DFT results

formula; symmetry; system; theory; volume [Å³/atom]; lab value
rhombohedral As₂B₅Bi₂Sb; R3m, no. 160; +1% equibiaxial strain in (0001); r2SCAN; 18; -
tetragonal CsH₂K₄RbTe₂; I4/mmm, no. 139; -3% [110] uniaxial strain; PBEsol; 32; -
tetragonal ordered CdSe₀.₅Te₀.₅; P-4m2, no. 115; -0.75% [001] uniaxial strain; PBEsol; 31; -
vacancy-ordered double perovskite rubidium hexachlorostannate(IV); -; -; PBEsol; 29; volume = 28.94 Å³/atom (diffraction)
rhombohedral PbS₅Sn₄; R-3m, no. 166; -; MACE-MPA-0 (machine-learned potential); 26; -
BaRaSr4S6; C2/m; -; r2SCAN; 30; -
orthorhombic BiGaO₃; Pcca, no. 54; +0.75% equibiaxial strain in (010); PET-OMAD-S (machine-learned potential); 14; -
nitratine (nitrate of soda); R-3c, no. 167; -; HSE06; 13; volume = 12.50 Å³/atom (diffraction)
orthorhombic ordered AlP₀.₅Sb₀.₅; Pmc2₁, no. 26; -; r2SCAN; 25; -
tetragonal HfSc₂Zn; P4/mmm, no. 123; -; HSE06; 21; -
tetragonal AuSi₂SrZn; I-4m2, no. 119; -; HSE06; 19; -
monoclinic PtS₄Se₂Sn₂; C2/m, no. 12; -0.5% equibiaxial strain in (100); rVV10; 23; -
trigonal CdMgO₃Zn; P-3m1, no. 164; -3% [0001] uniaxial strain; r2SCAN; 11; -
tetragonal B₄InP₄Sb; I-4, no. 82; -; AM05; 15; -
BaSr4Mg; P4/mmm; -; PBEsol; 48; -
rhombohedral CaO₈S₂Sr; R-3, no. 148; -; r2SCAN+D4; 13; -
metacinnabar (mercury(II) sulfide); -; -; PBEsol; 26; volume = 25.05 Å³/atom (diffraction)
TaO2; P-3m1; -; HSE06+D3(BJ); 12; TaO2 (I41/a): volume = 11.31 Å³/atom (diffraction)
V3Re2WP6; P-31m; -; SOGGA; 13; -
In3As2N; I-4m2; -; PBEsol; 23; -
hexagonal BrF₂Rb; P6₃/mmc, no. 194; -; PET-MAD-S 1.6 (machine-learned potential); 27; -
orthorhombic Ag₃La₂Si; Pmm2, no. 25; -; N12; 23; -
Sr3AsClBr2; P4/mmm; -; r2SCAN; 34; -
hexagonal AlCu₂GaO₄; P-6m2, no. 187; superlattice period 2 + 2; PBEsol; 10; -
rhombohedral Ag₅Pt₃; R-3m, no. 166; -; PET-OMAD-S (machine-learned potential); 16; -
tetragonal BeCu₂; I4/mmm, no. 139; -; r2SCAN; 10; -
monoclinic AsRuTe; P2₁/c, no. 14; -; rev-vdW-DF2; 21; -
monoclinic CdMg₃SSeTe₂; Cm, no. 8; under an applied pressure of 1 GPa; PBEsol; 28; -
Sc2AsPO6; R3m; -; r2SCAN+D3(BJ); 14; -
orthorhombic CHf₃O₂; Immm, no. 71; +2% equibiaxial strain in (001); HSE06; 12; -
monoclinic ordered AlI₀.₅Br₀.₅; C2/m, no. 12; -; HSE06+D3(BJ); 35; -
tetragonal Mo₂Ru; P4/mmm, no. 123; -; PBEsol; 15; -